Computed values

compound & symmetry & system & theory & remark & result & observed \\
\hline
HfMoZn$_{4}$ & F-43m, cubic & - & SevenNet-0 (machine-learned potential) & - & lowest zone-center optical phonon frequency (negative if imaginary) 58.94 cm-1 & - \\
CaLaPdAu & Amm2, orthorhombic & - & MACE-MPA-0 (machine-learned potential) & - & lowest zone-center optical phonon frequency (negative if imaginary) 59.34 cm-1 & - \\
TiAg$_{5}$ & P4/mmm, tetragonal & - & PET-OMat-S (machine-learned potential) & - & C44 40.33 GPa; Voigt-Reuss-Hill Poisson ratio ν$_{VRH}$ 0.370; longitudinal wave velocity of the polycrystalline aggregate 3.723 km/s; shear sound speed (polycrystalline) 1.693 km/s; Debye characteristic temperature from elastic data 218.0 K & - \\
NbRu3 & I4/mmm & - & r²SCAN+SOC & - & enthalpy of formation -0.09 eV/atom & - \\
Cu$_{2}$AgAl$_{3}$ & P4/mmm, tetragonal & - & r²SCAN+rVV10 & - & electronic DOS in a window of about ±0.2 eV centered on the Fermi energy 0.312 states/eV per atom; direction-averaged Drude plasma frequency 7.383 eV; ω$_{p}$ (basal plane) 7.393 eV; ⟨ρλ⟩ (orientational average) 9.304 10⁻¹⁶ Ω m²; ρλ perpendicular to the c-axis 9.160 10⁻¹⁶ Ω m² & - \\
Ti$_{3}$C$_{2}$ & P-3m1, trigonal & at the lattice parameters of Zr$_{3}$C$_{2}$ & PBEsol & doubtful: a control may not isolate what it is meant to, or may not be quite as described & electronic DOS in a window of about ±0.2 eV centered on the Fermi energy 0.664 states/eV per atom; direction-averaged Drude plasma frequency 2.749 eV; ω$_{p}$ (basal plane) 3.049 eV; c-axis Drude plasma frequency 2.022 eV; ⟨ρλ⟩ (orientational average) 19.44 10⁻¹⁶ Ω m²; ρλ perpendicular to the c-axis 15.61 10⁻¹⁶ Ω m² & - \\
PB3O6 & C2 & - & PBEsol & - & lowest zone-center optical phonon frequency (negative if imaginary) -58.42 cm-1; average high-frequency dielectric constant 3.138; direction-averaged n(0) 1.771 & - \\
FeIr$_{3}$ & P2/m, monoclinic & - & optB88-vdW & - & magnetic moment per atom 0.00 μB/atom & - \\
weberite-type La$_{3}$TaO$_{7}$ & - & +1% strain along [100], no Poisson relaxation & N12 & - & theoretical minimum vertical band gap 3.677 eV & unstrained La3TaO7 (orthorhombic weberite, Cmcm): band gap = 4.6 eV \\
LaAgSi & I41md & -1.2% biaxial strain in the (001) plane & PBEsol & - & cell volume per atom 22.6 Å^3/atom & - \\
CaBiAsO6 & P312 & - & LDA & without LO-TO splitting & highest optical phonon frequency at Γ 658 cm-1 & - \\
YLaInSn & F-43m & on the lattice of CaLaInSn & LDA & - & theoretical bandgap energy 0.00 eV & - \\
TeS & P6$_{3}$/mmc, hexagonal & - & LDA & - & electronic DOS in a window of about ±0.2 eV centered on the Fermi energy 0.607 states/eV per atom & - \\
barium metaplumbate & C2/m, monoclinic & - & r2SCAN & - & cell volume per atom 17.7 Å^3/atom & volume = 15.47 Å³/atom (diffraction) \\
Al2SeS & P3m1 & - & HSE06+D3 & - & lowest zone-center optical phonon frequency (negative if imaginary) 16.34 cm-1 & - \\
calcium indate & Fd-3m, cubic & ε$_{biax}$ = -3.6% in the (001) plane, all other strains zero & SevenNet-0 (machine-learned potential) & - & energy relative to the unstrained structure 32.26 meV/atom; average in-plane stress (σ$_{xx}$ + σ$_{yy}$)/2 (tensile > 0) -10.34 GPa & - \\
KLa$_{2}$NbO$_{6}$ & C2/m, monoclinic & - & MACE-MPA-0 (machine-learned potential) & without LO-TO splitting & highest optical phonon frequency at Γ 745 cm-1 & - \\
lutetium oxide & Pnma, orthorhombic & - & PBEsol & without LO-TO splitting & highest optical phonon frequency at Γ 614 cm-1 & Lu2O3 (Ia-3): highest zone-centre phonon = 612 cm⁻¹ (Raman) \\
Sr$_{4}$NiPtCu$_{2}$P$_{4}$ & Imm2, orthorhombic & biaxial ε$_{∥}$ = -2%, (001) plane & r2SCAN & - & cell volume per atom 20.2 Å^3/atom & - \\
Hf2Ti3NbN6 & P-6m2 & - & PET-OMAD-S (machine-learned potential) & - & cell volume per atom 10.2 Å^3/atom & - \\
cadmium sulfide & P4$_{2}$/mnm, tetragonal & -3.6% strain along [110], no Poisson relaxation & r2SCAN & - & energy relative to the unstrained structure 7.627 meV/atom; uniaxial tensile stress (negative in compression) -2.572 GPa & - \\
Zr$_{3}$GaC & Pm-3m, cubic & - & r²SCAN+rVV10 & - & enthalpy of formation -0.65 eV/atom & - \\
Cd$_{2}$SSe & R3m, rhombohedral & ε$_{biax}$ = +3% in the (0001) plane, all other strains zero & PET-OMat-S (machine-learned potential) & - & energy relative to the unstrained structure 16.37 meV/atom; average in-plane stress (σ$_{xx}$ + σ$_{yy}$)/2 (tensile > 0) 2.921 GPa & - \\
LiLu2RuO6 & P21/c & on the lattice of LiLa2RuO6 & HSE06 & - & magnetic moment per atom 0.30 μB/atom & - \\
NiMoO3 & R-3 & -2% biaxial strain in the (0001) plane & PET-OMat-S (machine-learned potential) & doubtful: it relaxed to a cell whose proportions differ from the given one's by over 8% & energy relative to the unstrained structure 6.747 meV/atom; average in-plane stress (σ$_{xx}$ + σ$_{yy}$)/2 (tensile > 0) -4.777 GPa & - \\
MoCu$_{2}$Ni & P4/mmm, tetragonal & - & r2SCAN & doubtful: a missing or small moment may come from starting with too little spin, or none & electronic DOS in a window of about ±0.2 eV centered on the Fermi energy 1.306 states/eV per atom; average band velocity magnitude at E$_{F}$ 2.720 10⁵ m/s & - \\
PtNiGe$_{2}$Si$_{2}$ & R-3m, rhombohedral & [0001] axis strained uniaxially by +2.4% & PBEsol & without LO-TO splitting & highest optical phonon frequency at Γ 289 cm-1 & - \\
Hf$_{3}$SSe$_{2}$Te$_{3}$ & P3m1, trigonal & biaxial ε$_{∥}$ = -4.5%, (0001) plane & MS-B86bl & - & electronic DOS in a window of about ±0.2 eV centered on the Fermi energy 0.263 states/eV per atom & - \\
orthorhombic germanium monosulfide & Pnma, orthorhombic & +1.6% strain along [001], no Poisson relaxation & LDA & doubtful: it relaxed to a cell whose proportions differ from the given one's by over 8% & energy relative to the unstrained structure 0.766 meV/atom; uniaxial tensile stress (negative in compression) 0.823 GPa & - \\
Pb$_{2}$Fe$_{2}$OS$_{2}$F$_{2}$ & I4/mmm, tetragonal & biaxial ε$_{∥}$ = -2%, (001) plane & r2SCAN & - & strain component in the direction normal to (001) 2.289 % & - \\
GaBiTeSe & Cm, monoclinic & - & r2SCAN & - & maximum phonon frequency at Γ (simulation cell) 137.4 cm-1; ΔH$_{mix}$ relative to GaBiTe$_{2}$ (R-3m) and GaBiSe$_{2}$ (R-3m) 9.704 meV/atom & - \\
Ga$_{2}$Al$_{3}$As$_{5}$ & Cm, monoclinic & - & r²SCAN+D4 & - & enthalpy of formation -0.54 eV/atom & - \\